Calculated properties

With CHGNet 0.3.0 (machine-learned potential), we obtain for InVO4 (Cmmm) a volume of 12 Å³ per atom. As measured, InVO4 (Cmcm) has a volume of 13.53 Å³/atom (diffraction). With rVV10, we obtain for SnCuO2 (P4mm) a volume of 16 Å³ per atom. With DFT-PBEsol, we obtain for TiHfPb2O6 (I4mm) a volume of 13 Å³ per atom. Calculations on ScInN2 (P4/mmm) (at 3 GPa) with DFT-PBE yield a volume of 12 Å³ per atom.